First-principles data

When AlGaInSb3 (#44) is calculated with PET-OMat-S (machine-learned potential), the lowest optical phonon at the zone centre (negative if imaginary) is 42.91 cm⁻¹.
When NbZrHf2Si4 (#25) is calculated with PET-MAD-S 1.6 (machine-learned potential), the energy of formation is -0.46 eV/atom.
When GeSc2Se2Te2 (Imm2) (-1.2% uniaxial strain along [001]) is calculated with PET-OMAD-S (machine-learned potential), the volume is 25.2 Å³/atom.
When 2H-SnS2 (+0.8% biaxial strain in the (0001) plane) is calculated with PBE+D3(BJ), the lowest optical phonon at the zone centre (negative if imaginary) is 197.9 cm⁻¹, the mean electronic relative permittivity is 8.253 and the long-wavelength refractive index (mean over directions) is 2.873. As measured, unstrained SnS2 (P-3m1) has an electronic permittivity of 7.6 (in the basal plane, infrared reflectivity) and a refractive index of 2.16 (at 589 nm, least principal value).
When Al3GaIn2Sb3As3 (#8) is calculated with SevenNet-l3i5 (machine-learned potential) (remark: without LO-TO splitting), the top optical phonon is 284 cm-1.
When MoNbSe2S2 (#187) is calculated with r2SCAN+D3(BJ)-ATM+SOC, the density of states within about 0.4 eV of the Fermi level is 0.381 states/eV per atom.
When TiZrS4 (#115) (at 8 GPa) is calculated with HSE06+D3(BJ), the calculated smallest direct gap is 1.108 eV.
We ran PBEsol on NiCoIrTa (#47) and found that its density is 15.89 g/cm³, its mean distance to the nearest neighbour is 2.603 Å, its lattice constant a is 3.671 Å, its lattice constant b is 3.692 Å, its lattice constant c is 3.784 Å and its mean distance from the Ta site to its 12 nearest neighbours is 2.627 Å.
When orthorhombic NiYO3 perovskite is calculated with PBE+U, the largest spin moment on one atom is 1.390 μB. Experiment gives NiYO3 (monoclinic perovskite, P21/c) an ordered moment of 1.4 μB (for Ni, Ni2+ site of charge-disproportionated structure).
When Mo3NbS6Se2 (#6) is calculated with GFN1-xTB (tight binding) (remark: doubtful: it relaxed to a cell whose proportions differ from the given one's by over 8%), the lowest optical phonon at the zone centre (negative if imaginary) is 13.95 cm⁻¹.
When Mg2PI (R3m) (on the lattice of Mg2PBr) is calculated with PBEsol, the calculated smallest direct gap is 1.321 eV.
We ran PBE on TiHfPb2O6 (#123) (at 5 GPa) and found that its volume is 13.1 Å³/atom.
When wurtzite CuCl (-2% uniaxial strain along [1-100]) is calculated with PET-OMat-S+D3(BJ) (machine-learned potential), the lowest optical phonon at the zone centre (negative if imaginary) is 25.50 cm⁻¹.
When open-framework Si (Si24) (#63) (-3.6% uniaxial strain along [010]) is calculated with SCC-DFTB (tight binding), the hole mass (harmonic mean over directions) is 0.384 m_e, the energy relative to the unstrained cell is 16.55 meV/atom and the uniaxial stress, positive in tension is -6.679 GPa. As measured, unstrained Si (Fd-3m) has a hole mass of 0.55 m_e (averaged mass).
We ran PBE+D3(BJ) on 3R-TaS2 (#160) and found that its volume is 18.7 Å³/atom. In the lab, TaS2 (Fmm2) shows a volume of 35.06 Å³/atom (diffraction).
When Pt2SnS3Se3 (#156) (+1.5% uniaxial strain along [11-20]) is calculated with r2SCAN+D3(BJ), the mean transverse strain is -0.651 %.